Simulation summary

Within HSE, Mo<sub>2</sub>TeSe<sub>3</sub> (space group P3m1) is found to have a calculated band gap of 1.11 eV. When Mo2TeSe3 (alloy, P63/mmc) is measured, the optical gap is 1.42 eV (1 layer, photoluminescence peak).
Within r²SCAN, the (1 1 1) face of β1-trinickel silicide (no spin) is found to have a work function of 5.08 eV.
Ti<sub>3</sub>OsB<sub>4</sub> (space group Pmmm) was studied in r²SCAN, where its net moment equals 0.00 μB per atom.
Mg<sub>2</sub>CdZnSe<sub>4</sub> (space group I-42m) was studied in r2SCAN+rVV10, where its energy of formation equals -1.11 eV per atom.
The (3 1 1) face of BaSrDySbO<sub>6</sub> (space group F-43m) was studied in r²SCAN (remark: may be polar), where its surface energy equals 1.48 J/m².
ScCrC<sub>2</sub> (space group P6<sub>3</sub>/mmc) was studied in r²SCAN, where its highest vibration at Γ, without the longitudinal shift equals 876 cm⁻¹, its lowest optical vibration equals 172 cm⁻¹ and its root-mean-square frequency of the vibrations equals 469 cm⁻¹.
The (1 0 3) face of In<sub>4</sub>Sb<sub>3</sub>Se (space group I-42m) was studied in r2SCAN+rVV10, where its surface energy equals 0.46 J/m².
magnesium sesquicarbide (space group C2/m) was studied in r²SCAN, where its net moment equals 0.00 μB per atom.
Within r2SCAN, quasi-harmonic to first order, double perovskite NaLa<sub>2</sub>TaO<sub>6</sub> is found to have a mean linear thermal expansion at 300 K by r2SCAN of 10.8 10⁻⁶/K, a mean linear thermal expansion from 300 to 1000 K by r2SCAN of 12.0 10⁻⁶/K, a mean Grüneisen parameter at 300 K by r2SCAN of 1.39, a thermal pressure coefficient at 300 K by r2SCAN of 3.37 MPa/K, a thermal expansion along a at 300 K by r2SCAN of 13.6 10⁻⁶/K and a thermal expansion along b at 300 K by r2SCAN of 5.5 10⁻⁶/K.
Within r2SCAN, quasi-harmonic to first order, La3Al11 (space group Immm) is found to have a mean linear thermal expansion at 300 K by r2SCAN of 13.8 10⁻⁶/K, a mean linear thermal expansion from 300 to 1000 K by r2SCAN of 14.7 10⁻⁶/K, a mean Grüneisen parameter at 300 K by r2SCAN of 1.63 and a thermal pressure coefficient at 300 K by r2SCAN of 2.96 MPa/K.
Within r²SCAN, Ag<sub>2</sub>GaBS<sub>4</sub> (space group I-4) is found to have a lattice thermal conductivity in its best direction at 300 K by the Boltzmann equation in r2SCAN of 1.01 W/(m K).
Within r²SCAN, Hf<sub>3</sub>O<sub>3</sub>N<sub>2</sub> (space group Cmcm) is found to have a lattice thermal conductivity along a at 300 K by the Boltzmann equation in r2SCAN of 16.56 W/(m K), a lattice thermal conductivity along b at 300 K by the Boltzmann equation in r2SCAN of 12.46 W/(m K), a lattice thermal conductivity along c at 300 K by the Boltzmann equation in r2SCAN of 17.62 W/(m K), a free path beyond which half of the heat is carried at 300 K by the Boltzmann equation in r2SCAN of 102.4 nm, a mean lattice thermal conductivity with one isotope of each element at 300 K by the Boltzmann equation in r2SCAN of 15.61 W/(m K) and a share of the heat-carrying phonons' scattering that is by four-phonon collisions at 300 K by the Boltzmann equation in r2SCAN of 4.7 %.
Within r2SCAN+U, MnTa2O6 (space group P42/mnm) is found to have a calculated least direct gap of 2.32 eV.
Within r2SCAN+U, CuMn<sub>2</sub>(PO<sub>4</sub>)<sub>2</sub> (space group P-1) is found to have a free path beyond which half of the heat is carried at 300 K by the Boltzmann equation in r2SCAN+U of 39.4 nm and a share of the heat-carrying phonons' scattering that is by four-phonon collisions at 300 K by the Boltzmann equation in r2SCAN+U of 7.9 %.
Within GGA-PBEsol, Er<sub>2</sub>Ni<sub>2</sub>Sn (space group P4/mbm) is found to have a density of 10.23 g/cm³ and a states at Fermi level of 0.60 per eV per atom.
Al<sub>6</sub>C<sub>3</sub>N<sub>2</sub> (space group R-3m) was studied in r²SCAN (remark: without scattering by electrons), where its lattice thermal conductivity along a at 300 K by the Boltzmann equation in r2SCAN equals 44.96 W/(m K), its lattice thermal conductivity along b at 300 K by the Boltzmann equation in r2SCAN equals 44.96 W/(m K), its lattice thermal conductivity along c at 300 K by the Boltzmann equation in r2SCAN equals 27.34 W/(m K), its mean lattice thermal conductivity with one isotope of each element at 300 K by the Boltzmann equation in r2SCAN equals 39.13 W/(m K) and its lattice thermal conductivity in its best direction at 300 K by the Boltzmann equation in r2SCAN equals 44.96 W/(m K).
The (1 1 0) face of Nb<sub>5</sub>Ga (space group Cmmm) was studied in r²SCAN, where its work function equals 4.20 eV.
Within r2SCAN+rVV10, for the best-conducting or the mean polarisation, Th<sub>4</sub>AlGe (space group I422) is found to have an energy of the lowest plasmon for the best-conducting or the mean polarisation of 13.88 eV.
KCO2N5 (space group P21/c) was studied in HSE, where its calculated least direct gap equals 4.25 eV.
dicobalt germanide (space group Pnma) was studied in r2SCAN, with independent particles, where its film's extinction coefficient k at 365 nm equals 2.11 and its film's refractive index n at 365 nm equals 2.18.
Within the Boltzmann equation for a metal (on r2SCAN's electron-phonon coupling, with PBEsol's spin-orbit correction), TaNb<sub>12</sub>In<sub>3</sub> (space group Fm-3) (spin-orbit: if heavy) is found to have a phonon-limited resistivity at 300 K of 155.01 μΩ cm, a phonon-limited resistivity at 300 K along the best direction in r2SCAN, with any correction for spin-orbit coupling of 155.01 μΩ cm, a ratio of the highest to the lowest resistivity by direction in r2SCAN, with any correction for spin-orbit coupling of 1.00, a mean free path of electrons at 300 K in r2SCAN, with any correction for spin-orbit coupling of 1.1 nm, a Drude lifetime of the electrons at 300 K in r2SCAN, with any correction for spin-orbit coupling of 3.6 fs and a resistivity at 300 K of a square wire 8 nm wide in r2SCAN, with any correction for spin-orbit coupling of 169.1 μΩ cm.
Within r²SCAN, the (1 5 1) face of TaWB (space group Cmcm) is found to have a surface energy of 3.68 J/m².
Within HSE, Rb2AgLuF6 (space group I4/m) is found to have a calculated band gap of 5.02 eV.
Y<sub>6</sub>CN<sub>2</sub> (space group C2/m) was studied in r2SCAN+rVV10, where its volume equals 21.6 Å³ per atom.